{"formula": "WMo3S7Se", "sg": "P3m1", "case": "+2% biaxial strain in the (0001) plane", "xc": "GFN1-xTB (tight binding)", "remark": "doubtful: it relaxed to a cell whose proportions differ from the given one's by over 8%", "volume [Å³ per atom]": 18}
{"formula": "cadmium manganese oxide (Cd2MnO4)", "sg": "Fmmm, No. 69", "xc": "DFT (r2SCAN)", "largest spin moment on one atom [μB]": 2.690}
{"formula": "ordered Ag2S0.5Se0.5", "sg": "Amm2, No. 38", "xc": "HSE03", "calculated band gap [eV]": 1.2}
{"formula": "CdHgSTe", "sg": "R3m", "case": "at 1 GPa", "xc": "HSE03", "calculated band gap [eV]": 0.0}
{"formula": "titanium platinum palladium silicide (Ti2PtPdSi4)", "sg": "Pm, No. 6", "case": "+1% [010] uniaxial strain", "xc": "DFT (PBE)", "volume [Å³ per atom]": 15}
{"formula": "technetium nitride (TcN)", "sg": "Pm-3m, No. 221", "case": "at 1.5 GPa", "xc": "DFT (PBEsol)", "density of states within about 0.2 eV of the Fermi level [states/eV per atom]": 0.634}
{"formula": "GeSi4C5", "sg": "I-4m2", "xc": "GFN1-xTB (tight binding)", "calculated smallest direct gap [eV]": 2.292}
{"formula": "HgBrI", "sg": "P-4m2", "xc": "PBEsol+D3", "remark": "doubtful: it includes the strain energy of another functional's geometry", "formation energy [eV per atom]": -0.6}
{"formula": "BeSnCTe", "sg": "I212121, No. 24", "xc": "MACE-MPA-0 (machine-learned potential)", "shear modulus (Hill average) [GPa]": 19.89, "Young's modulus (Hill average) [GPa]": 53.92, "Poisson's ratio (Hill average)": 0.356, "longitudinal speed of sound in a polycrystal [km/s]": 3.919, "transverse speed of sound in a polycrystal [km/s]": 1.855, "elastic Debye temperature [K]": 232.0}
{"formula": "Ga2Cu", "sg": "P-3m1", "xc": "DFT (PBE)", "density of states within about 0.2 eV of the Fermi level [states/eV per atom]": 0.289, "mean Fermi velocity [10⁵ m/s]": 10.46, "Drude plasma energy (mean over directions) [eV]": 8.525, "Drude plasma energy (in the basal plane) [eV]": 9.484, "Drude plasma energy (along c) [eV]": 6.176, "resistivity times mean free path, ρλ (mean over directions) [10⁻¹⁶ Ω m²]": 8.447}
{"formula": "intermetallic Fe7Mo", "sg": "P-6m2, No. 187", "case": "at 4 GPa", "xc": "DFT (PBEsol)", "volume [Å³ per atom]": 10}
{"formula": "Ta2V3CN4", "sg": "P3m1", "case": "+2.4% biaxial strain in the (10-10) plane", "xc": "DFT (r2SCAN)", "density of states within about 0.2 eV of the Fermi level [states/eV per atom]": 0.373, "energy relative to the unstrained cell [meV/atom]": 25.80, "mean in-plane stress, positive in tension [GPa]": 17.28}
{"formula": "lithium magnesium phosphide (LiMgP)", "sg": "P4/nmm, No. 129", "xc": "HSE06@PBE", "calculated smallest direct gap [eV]": 2.441}
{"formula": "titanium platinum silicide (TiPtSi)", "sg": "Pnma, No. 62", "case": "+1.6% equibiaxial strain in (001)", "xc": "DFT (PBE)", "volume [Å³ per atom]": 15}
{"formula": "MgAl3", "sg": "Cmmm", "case": "-3% biaxial strain in the (001) plane", "xc": "DFT (PBE)", "density of states within about 0.2 eV of the Fermi level [states/eV per atom]": 0.376, "mean in-plane stress, positive in tension [GPa]": -4.379}
{"formula": "ordered Ge0.5Si0.5O2", "sg": "Cmmm, No. 65", "xc": "DFT (PBE)", "lattice constant a [Å]": 6.126, "lattice constant b [Å]": 6.202, "lattice constant c [Å]": 2.801, "density [g/cm³]": 5.141, "mean distance to the nearest neighbour [Å]": 1.823, "shortest distance from Ge to its first shell of neighbours [Å]": 1.872}
{"formula": "Cd3SSe2", "sg": "R3, No. 146", "case": "+3% equibiaxial strain in (0001)", "xc": "GLLB-SC", "calculated band gap [eV]": 1.6}
{"formula": "cubic ScN", "xc": "PET-MAD-S 1.6 (machine-learned potential)", "remark": "without LO-TO splitting", "highest zone-center phonon frequency [cm⁻¹]": 364, "lab value": "ScN (Fm-3m): highest zone-centre phonon = 340.7 cm⁻¹ (film, spectroscopic ellipsometry)"}
{"formula": "ordered AlP0.5As0.5", "sg": "Cm, No. 8", "xc": "DFT (LDA)", "hole mass (harmonic mean over directions) [m_e]": 0.278}
{"formula": "CdGeS3", "sg": "R3m, No. 160", "xc": "PBE+D3(BJ)", "density of states within about 0.2 eV of the Fermi level [states/eV per atom]": 0.422}
{"formula": "calcium zinc oxide (CaZn5O6)", "sg": "P3m1, No. 156", "xc": "DFT (PBEsol)", "mean electron effective mass [electron masses]": 0.20}
{"formula": "ordered GaAs0.25Sb0.75", "sg": "P3m1, No. 156", "xc": "DFT (PBEsol)", "remark": "doubtful: it includes the strain energy of another functional's geometry", "formation energy [eV per atom]": -0.1}
{"formula": "ordered InTe0.25Se0.5S0.25", "sg": "Fmm2, No. 42", "case": "-2% equibiaxial strain in (001)", "xc": "DFT (r2SCAN)", "lattice constant a [Å]": 6.701, "lattice constant b [Å]": 11.43, "lattice constant c [Å]": 11.88, "density [g/cm³]": 5.671, "mean distance to the nearest neighbour [Å]": 2.776, "shortest distance from In to its first shell of neighbours [Å]": 2.491}
{"formula": "ordered Sr0.5Ca0.5O", "sg": "R-3m, No. 166", "case": "at 4 GPa", "xc": "rigid-ion Morse (force field)", "lowest optical phonon at the zone centre (negative if imaginary) [cm⁻¹]": 176.4}
{"formula": "α-LiAlO2", "sg": "R-3m", "case": "at 12 GPa", "xc": "LDA (VWN)", "calculated band gap [eV]": 6.9}
{"formula": "Nb2AsP3", "sg": "Cm", "xc": "DFT (PBE)", "volume [Å³ per atom]": 17}
{"formula": "SnZnS2", "sg": "P4/mmm", "xc": "DFT (r2SCAN)", "density [g/cm³]": 5.072, "mean distance to the nearest neighbour [Å]": 2.718, "lattice constant a [Å]": 3.867, "lattice constant c [Å]": 5.435, "mean distance from the Zn site to its 6 nearest neighbours [Å]": 2.729}
{"formula": "ordered Cd0.5Hg0.5S", "sg": "P-4m2, No. 115", "xc": "DFT (PBE)", "density [g/cm³]": 5.916, "mean distance to the nearest neighbour [Å]": 2.572, "lattice constant a [Å]": 4.218, "lattice constant c [Å]": 5.948, "mean distance from the S site to its 4 nearest neighbours [Å]": 2.581}
{"formula": "ZrTe2", "case": "sheet, +6% biaxial strain in its plane", "xc": "PET-OMAD-S (machine-learned potential)", "energy relative to the unstrained cell [meV/atom]": 40.01, "mean in-plane stress, positive in tension [N/m]": 2.227}
{"formula": "ordered KBr0.5I0.5", "sg": "P4/mmm, No. 123", "xc": "RPBE", "formation energy [eV per atom]": -1.6}
{"formula": "iron selenide (FeSe)", "sg": "P63/mmc, No. 194", "case": "NSP calculation", "xc": "DFT (PBE)", "remark": "doubtful: it includes the strain energy of another functional's geometry", "energy relative to the ferromagnetic start [meV per Fe atom]": 231.7}
{"formula": "ordered GaP0.2As0.8", "sg": "R3m, No. 160", "xc": "PET-OMat-S (machine-learned potential)", "volume [Å³ per atom]": 23}